Calculated properties

Compound; Symmetry; System; Theory; Remark; Result; experiment
tetragonal SrCu₂; I4₁/amd; -; r2SCAN; -; "theoretical density 5.40 g cm⁻³; E_hull (compound itself excluded from the hull) 36 meV/atom; E_coh 3.23 eV atom⁻¹; electronic density of states at the Fermi level N(E_F) 0.41 per eV per atom"; -
orthorhombic LiAgBr₂; Pmc2₁; -; r²SCAN+rVV10; -; "theoretical density 4.25 g cm⁻³; E_hull (compound itself excluded from the hull) 45 meV/atom; E_coh 2.98 eV atom⁻¹"; -
Cd2Nb2O7; Ima2; -; r2SCAN; without LO-TO splitting; top zone-centre optical mode 894 cm^-1; -
tetragonal SrCd₄; I4/mmm; -; PBEsol; -; formation energy per atom -0.2 eV atom⁻¹; -
hexagonal Sc₅Ru₃; P6₃/mcm; -; r²SCAN+rVV10; -; "theoretical density 5.88 g cm⁻³; E_hull (compound itself excluded from the hull) 95 meV/atom; E_coh 5.57 eV atom⁻¹; electronic density of states at the Fermi level N(E_F) 0.68 per eV per atom"; -
hexagonal YAuSn; P6₃mc; -; r2SCAN; -; net magnetization 0.0 μB per atom; -
hexagonal CdHTeF; P6cc; -; r2SCAN; -; formation energy per atom -1.0 eV atom⁻¹; -
cubic RhAsTe; P2₁3; -; r²SCAN+D4; -; As-75 NQR line position 69.5 MHz; -
orthorhombic LaIn₂I₅; Amm2; -; r²SCAN+rVV10, averaged at 300 K; -; average hole effective mass 0.51 mₑ; -
tetragonal RbAgTe; P4/nmm; -; HSE06; -; calculated minimum vertical gap between the valence and conduction bands 1.67 eV; -
monoclinic Zn₇BeSi₄O₁₆; P2; -; r²SCAN, of the electrons alone, at long wavelengths; -; "refractive index 1.789; double refraction 0.021"; -
alpha-AlH₃; -; -; at 0 K, the Pockels tensor; -; "largest clamped electro-optic coefficient 0.00 pm/V; n³r^S/ε in the optimum orientation (ε ∥ applied field) 0.00 pm/V; highest clamped EO figure of merit n³r 0.00 pm/V"; -
wollastonite-1A (CaSiO₃); -; -; HSE06; -; net magnetization 0.0 μB per atom; -
α-CdCrO₄; -; -; r2SCAN; -; ε_static (polaron model input) 8.1; -
CuAl2-type Ta2Ni; I4/mcm; -; isotropic Eliashberg theory in PBEsol; -; superconducting transition temperature from isotropic Eliashberg theory 2.4 K; superconducting temperature = 0.9 K (C16)
orthorhombic Ca₅Ti₂Sb₆; Pbam; -; HSE06; -; "calculated minimum vertical gap between the valence and conduction bands 1.04 eV; calculated E_gap with SO coupling 0.91 eV"; -
rhombohedral SrCaGaSbO₆; R3; -; r2SCAN; -; CBM effective mass 0.39 mₑ; -
hexagonal SrGaSi; P6̄m2; -; r²SCAN, for the best-conducting or the mean polarisation; -; ħω at interband Im ε = 1 (best-conducting or mean polarization) 0.75 eV; -
hexagonal MgAl₄B; P6/mmm; -; r2SCAN; -; "energy width of the hyperbolic regime 0.00 eV; C* 2; L* value 88; a* value 2; CIE 1976 colour parameter b* 1; minimum plasma frequency over polarization directions 5.50 eV"; -
MgMnHf2N4; I-4m2; -; r2SCAN; -; volume 11 Å³/atom; -
tetragonal LaCu₂Si₂; I4/mmm; -; r2SCAN; -; formation energy per atom -0.6 eV atom⁻¹; -
beta1-NiZn; P4/mmm; -; r2SCAN; -; volume 12 Å³/atom; volume = 12.19 Å³/atom (diffraction)
Ta4NiSi; I422; -; LDA; -; volume 15 Å³/atom; -
c-Na₃SbS₄; -; -; r2SCAN; -; net magnetization 0.0 μB per atom; -
monoclinic KAlP₂O₇; P2₁/c; -; HSE06; -; calculated minimum vertical gap between the valence and conduction bands 7.49 eV; -
tetragonal RaBaZnN₂; P4/mmm; carriers: both; HSE06; -; "smallest principal electron effective mass (HSE06) 0.38 mₑ; HSE06 electron effective mass along the heaviest direction 1.09 mₑ; electron density-of-states effective mass (HSE06) 0.80 mₑ; assured conduction-band density of states effective mass at the HSE06 level 0.80 mₑ; N_v*K* (electrons, HSE06) 1.3; assured electron complexity factor (HSE06) 1.3"; -
rhombohedral AuCN; R3m; -; HSE06; -; "calculated minimum vertical gap between the valence and conduction bands 4.34 eV; calculated E_gap with SO coupling 3.80 eV"; -
tetragonal TlAlS₂; I4/mcm; -; r²SCAN+rVV10; -; net magnetization 0.0 μB per atom; -
monoclinic SrV₂O₆; C2/m; -; r2SCAN; -; calculated bandgap 3.3 eV; -
tetragonal BeB₂C₂; I4/mcm; -; PBE; -; formation energy per atom 0.3 eV atom⁻¹; -
rhombohedral BaCdTi₂O₆; R3; -; r2SCAN; -; formation energy per atom -2.9 eV atom⁻¹; -
Rb2NiF6; Fm-3m; -; G0W0@r²SCAN (with r²SCAN's spin-orbit coupling added); -; "calculated lowest direct G₀W₀ quasiparticle gap including SOC 5.87 eV; calculated ΔE_g (direct minus fundamental, SOC-corrected G0W0) 0.00 eV"; -